DFT-PBE predicts that Re3B (No. 63) (at 12 GPa) has a calculated energy gap of 0.00 eV. Experimentally, Re3B (Cmcm) at ambient pressure has a band gap of 0 eV (a metal, no gap).
DFT-PBEsol predicts that CuLuF4 (No. 65) (at 1 GPa) has a calculated energy gap of 0.20 eV.
GW (G₀W₀@PBE) gives yttrium orthoaluminate (No. 167) a calculated energy gap of 7.15 eV.
DFT (LDA) gives Ru6Ge2Si (No. 174) (ε_biax = +0.5% in the (0001) plane) a calculated energy gap of 0.00 eV.